| Crystal | Symmetry | Case | observed | Functional | Remark | Result |
|---|---|---|---|---|---|---|
| MnCo2Ni3 | C2/m | - | - | MACE-MPA-0 (machine-learned potential) | - | K0 178 GPa |
| Pb2TiSnO6 | P4mm | (110)-plane biaxial strain: +2.4% | - | PBEsol | - | calculated Eg 1.5 eV |
| LuTaO4 | Pc | - | - | PBE0@PBE | - | calculated minimum direct energy gap 6.323 eV |
| Fe3GeS4O | P-6m2 | lattice fixed to that of V3GeS4O | - | PBEsol | - | magnetic moment 1.2 μB per atom |
| W3Mn3Pt2 | P-6m2 | -1.5% biaxial strain in the (11-20) plane | - | LDA | - | calculated Eg 0.0 eV |
| MoSeTe | P-3m1 | (0001)-plane biaxial strain: +1% | - | rev-vdW-DF2 | - | out-of-plane strain ε⊥ for the (0001) orientation -0.494 % |
| cotunnite (PbCl2) | Pnma | (010)-plane biaxial strain: +1.2% | - | PBEsol | without LO-TO splitting | highest Γ-point phonon frequency 219 cm-1 |
| ordered Hf0.5Ti0.5Si | P21/m | - | - | PBEsol | - | volume 16 Å³ per atom |
| PtCd4 | P4/nbm | - | - | MACE-MPA-0 (machine-learned potential) | - | ΔEf -0.1 eV atom⁻¹ |
| BiRuTi2O6 | R3 | - | - | PBEsol | doubtful: it includes the strain energy of another functional's geometry | ΔEf -2.0 eV atom⁻¹ |
| MgGeN2 | R3m | - | - | LDA | doubtful | hole eff. mass (directional harmonic avg.) 0.467 m_0 |
| Fe3Al | Fm-3m | under 5 GPa | Fe3Al (Fm-3m) at ambient pressure: ordered moment 1.5 μB (for Fe) | LDA | - | density of states within about 0.2 eV of the Fermi energy 0.975 states/eV per atom; mean magnitude of the group velocity on the Fermi surface 2.170 10⁵ m/s; spin polarization near EF -16.16 %; maximum site-projected spin moment 2.259 Bohr magnetons |
| Ge2Sc2Te5 | P-3m1 | +2.4% biaxial strain in (0001), no Poisson relaxation | - | rVV10 | - | E_strained − E_unstrained 9.635 meV/atom; mean in-plane stress (negative in compression) 2.043 GPa |
| YInB2N4 | Cm | - | - | PBE | - | effective mass of electrons 0.44 m_0 |
| Pt2Ge3 | Pnma | +1.6% uniaxial strain parallel to [001] | - | r²SCAN | - | density of states within about 0.4 eV of the Fermi energy 0.254 states/eV per atom; E_strained − E_unstrained 2.470 meV/atom; stress along the uniaxial loading direction (positive for tension) 2.821 GPa |
| NbMo | R-3m | - | - | rev-vdW-DF2 | - | density of states within about 0.4 eV of the Fermi energy 0.651 states/eV per atom |